DFT results

With PBE+D3, we obtain for rhombohedral ordered Ga₀.₅Al₀.₅Sb (R3m) a cell volume per atom of 30 Å3/atom.
With GFN1-xTB (tight binding), we obtain for trigonal ordered WS₁.₇₅Se₀.₂₅ (P3m1) ((0001)-plane biaxial strain: -0.5%) a cell volume per atom of 17 Å3/atom.
Calculations on cubic SnCa₆O₈ (Fm3̄m) with DFT (PBEsol) yield a cell volume per atom of 14 Å3/atom.
With DFT (PBEsol), we obtain for tetragonal HfSrSb₂S₂ (P4mm) a cell volume per atom of 24 Å3/atom.
Calculations on rock-salt TiN (Fm-3m) (+0.75% biaxial strain in the (110) plane) with DFT (PBE) yield a cell volume per atom of 10 Å3/atom. In the lab, unstrained TiN (Fm-3m) shows a volume of 9.51 Å³/atom (diffraction).
With DFT-LDA, we obtain for cubic silver tantalate a cell volume per atom of 12 Å3/atom. As measured, AgTaO3 (R3c) has a volume of 12.10 Å³/atom (diffraction).
With MACE-MPA-0 (machine-learned potential), we obtain for B-type gadolinium oxide a cell volume per atom of 15 Å3/atom. In experiments on Gd2O3 (Ia-3), the volume is 15.70 Å³/atom (diffraction).
Calculations on trigonal AlBN₂ (P3m1) with PET-OMAD-S (machine-learned potential) yield a cell volume per atom of 8 Å3/atom.
With DFT (PBE), we obtain for cubic Te (tellurium) (Pm3̄m) ((110)-plane biaxial strain: -0.75%) a cell volume per atom of 32 Å3/atom. As measured, unstrained Te (P3121) has a volume of 33.99 Å³/atom (diffraction).
Calculations on C14 Fe₂Hf (P6₃/mmc) with PET-OMat-S (machine-learned potential) yield a cell volume per atom of 14 Å3/atom.
With PBE+D3(BJ), we obtain for rhombohedral VWS₄ (R3m) a cell volume per atom of 17 Å3/atom.
Calculations on tetragonal AlPtMo₆ (P4̄m2) with SevenNet-0 (machine-learned potential) yield a cell volume per atom of 16 Å3/atom.